crystal & space group & system & functional & result & measured \\
\hline
BaNb2O6 & Cm & - & r²SCAN & density 5.35 g/cm3; energy above the lowest-energy combination of other phases 60 meV/atom; cohesive energy 6.61 eV/atom & BaNb2O6 (orthorhombic): density = 5.44 g/cm³ (298 K) \\
LiCuPo & #216 & (111) face & r²SCAN & surface formation energy 0.6 J/m² & - \\
BeB$_2$C$_4$ & #8 & - & HSE & total magnetic moment per atom 0.0 μB/atom & - \\
Dy$_4$MgRu & #216 & - & r²SCAN & average volume per atom 26 Å^3/atom & - \\
CaAl$_2$O$_4$ & #4 & - & r²SCAN & density 2.94 g/cm3; energy above the lowest-energy combination of other phases 15 meV/atom; cohesive energy 6.26 eV/atom & CaAl2O4 (phase not stated): density = 2.981 g/cm³ (298 K, monoclinic) \\
Al$_2$Ge$_3$O$_9$ & #8 & - & HSE & average volume per atom 10 Å^3/atom & - \\
PdCu$_3$Zn$_4$ & #139 & - & r²SCAN & density 9.00 g/cm3; energy above the lowest-energy combination of other phases 11 meV/atom; cohesive energy 2.93 eV/atom; total density of states (TDOS) at E$_F$ 0.24 per eV per atom & - \\
Ba$_2$AgP & #225 & temperature: 600, bands: hse06, carriers: holes, doping: 19 & r²SCAN's bands fitted to HSE06's (with spin-orbit coupling) & HSE06+SOC band gap of the bands used 0.60 eV & - \\
Ba$_3$Lu$_2$O$_6$ & #167 & temperature: 300 & Boltzmann equation in PET-MAD, on a structure that the potential relaxed and DFT didn't & MLIP-BTE ⟨κ$_{lat}$⟩ at 300 K 3.05 W/(m·K); BTE-calculated κ$_{latt}$ in the direction of easiest heat flow at 300 K (ML interatomic potential) 4.60 W/(m·K); MLIP-BTE phonon thermal conductivity at 300 K, minimised over all directions 2.27 W/(m·K); max-to-min anisotropy ratio of the phonon thermal conductivity at 300 K from BTE calculations with a machine-learned force field 2.02; mean phonon thermal conductivity κ$_{ph}$ at 300 K for isotopically pure material (Boltzmann transport, machine-learned force field) 3.05 W/(m·K); mean relative phonon linewidth at 300 K (BTE, machine-learning potential) 3.19 % & - \\
NaSnN & #160 & - & HSE06+D3 & calculated direct gap E$_g$^dir 2.50 eV; density 5.22 g/cm3; energy above the lowest-energy combination of other phases 31 meV/atom & - \\
InN & - & (11-20) face & r²SCAN+rVV10 & surface formation energy 1.7 J/m² & - \\
Be$_5$O$_4$F$_2$ & #38 & - & r²SCAN & total magnetic moment per atom 0.0 μB/atom & - \\
Hf2B2C & P63/mmc & (10-13) surface & r²SCAN & surface formation energy 3.0 J/m² & - \\
Sc$_2$SnTe$_4$ & #62 & (100) face & r²SCAN & E$_{vac}$ − E$_{VBM}$ 5.1 eV & - \\
ZrNiSn & F-43m & temperature: 300 & Boltzmann equation in PET-MAD, on a structure that the potential relaxed and DFT didn't & MLIP-BTE ⟨κ$_{lat}$⟩ at 300 K 14.44 W/(m·K); BTE-calculated κ$_{latt}$ in the direction of easiest heat flow at 300 K (ML interatomic potential) 14.44 W/(m·K); MLIP-BTE phonon thermal conductivity at 300 K, minimised over all directions 14.44 W/(m·K); max-to-min anisotropy ratio of the phonon thermal conductivity at 300 K from BTE calculations with a machine-learned force field 1.00; mean phonon thermal conductivity κ$_{ph}$ at 300 K for isotopically pure material (Boltzmann transport, machine-learned force field) 15.40 W/(m·K); mean relative phonon linewidth at 300 K (BTE, machine-learning potential) 0.68 % & thermal conductivity = 18 W/(m K) (single crystal, 295 K, total conductivity) \\
ZnWN$_2$ & #160 & - & HSE & calculated bandgap energy 0.5 eV & - \\